Computed values

compound  space group  case  observed  theory  remark  result
Na$_3$H$_6$TaO$_7$  R3, rhombohedral  (0001) in-plane biaxial strain of +1.6%  -  GGA-PBEsol  -  electron effective mass 0.53 m_e
Li$_2$GeO$_3$  Cmc2$_1$, orthorhombic  -  optical gap = 6.0 eV  HSE06@PBE  -  calculated E$_{gap}$ 5.37 eV
NiFe  C2/m, monoclinic  -  NiFe (alloy, Fm-3m): saturation moment per atom = 1.64 μB (magnetic induction)  optB86b-vdW  -  net spin moment 1.56 μ_B/atom
SnGa$_4$Se$_7$  Pc, monoclinic  +1% strain applied along the [001] axis  -  PET-OMAD-S (machine-learned potential)  -  strain energy 0.367 meV atom⁻¹; σ$_{uniaxial}$ (tensile > 0) 0.450 GPa
Ti$_2$PdNiSi$_4$  Pm, monoclinic  +3.6% strain applied along the [001] axis  -  PET-OMat-S (machine-learned potential)  -  volume per atom 14.4 Å^3/atom
t-LaNbO$_4$  -  (001) in-plane biaxial strain of -3%  unstrained LaNbO4 (C2/c): volume = 13.95 Å³/atom (diffraction)  MACE-MPA-0 (machine-learned potential)  -  volume per atom 14.1 Å^3/atom
w-AlN  -  -  density = 3.26 g/cm³ (2H), a = 3.11 Å (hP4)  GGA-PBEsol  -  D$_{calc}$ 3.253 g/cm³; mean NN distance 1.891 Å; lattice constant a 3.114 Å; cell parameter along the c axis 4.984 Å; average distance from the N site to its 4 nearest neighbors 1.894 Å
Zn$_6$SSe$_5$  P3m1, trigonal  -  -  PET-OMat-S (machine-learned potential)  -  compression modulus 57 GPa
ordered MnP$_{0.5}$As$_{0.5}$  Pmn2$_1$, orthorhombic  (001) in-plane biaxial strain of +1.5%  -  GGA-PBEsol  doubtful: the average over energy may be far from the value at the Fermi level itself, and can even change the other way  electronic density of states near the Fermi level (within about 0.2 eV) 0.553 states/eV per atom
rock salt PbTe  Fm$\bar{3}$m, cubic  -  volume = 33.36 Å³/atom (120 K, diffraction)  GGA-PBEsol  -  volume per atom 33.4 Å^3/atom
MoVP2I2  P-6m2  at 1.5 GPa  -  rev-vdW-DF2  -  lattice constant a 3.614 Å; cell parameter along the c axis 12.09 Å; D$_{calc}$ 5.617 g/cm³; mean NN distance 2.544 Å; minimum first-shell distance around P 2.248 Å; distance from P to its farthest first-shell neighbor 2.370 Å
GeSnSSe  P4/mmm  -  -  MACE-MPA-0 (machine-learned potential)  -  wavenumber of the lowest-lying optical phonon at the Brillouin zone centre (negative if imaginary) -141.4 cm⁻¹
Bi$_2$O$_2$Te  R3m, rhombohedral  under 4 GPa pressure  -  rev-vdW-DF2  -  volume per atom 20.0 Å^3/atom
ordered Hf$_{1.5}$Zr$_{1.5}$Al$_3$C$_5$  P3m1, trigonal  under 10 GPa pressure  -  r2SCAN meta-GGA  -  electronic density of states near the Fermi level (within about 0.4 eV) 0.078 states/eV per atom
HfTi$_2$NbSi$_8$  Amm2, orthorhombic  -  -  GGA-PBE  -  formation energy per atom -0.52 eV/atom
B2NP  Cmm2  at 4 GPa  -  PBE+D3(BJ)  -  volume per atom 11.3 Å^3/atom